{"formula": "anatase titanium dioxide", "case": "-1% [100] uniaxial strain", "lab value": "unstrained TiO2 (I41/amd): volume = 11.37 Å³/atom (298 K, diffraction)", "xc": "MS0", "volume [Å³/atom]": 11.5}
{"formula": "NiSi2P3", "sg": "Cc, no. 9", "xc": "BEEF-vdW", "volume [Å³/atom]": 17.6}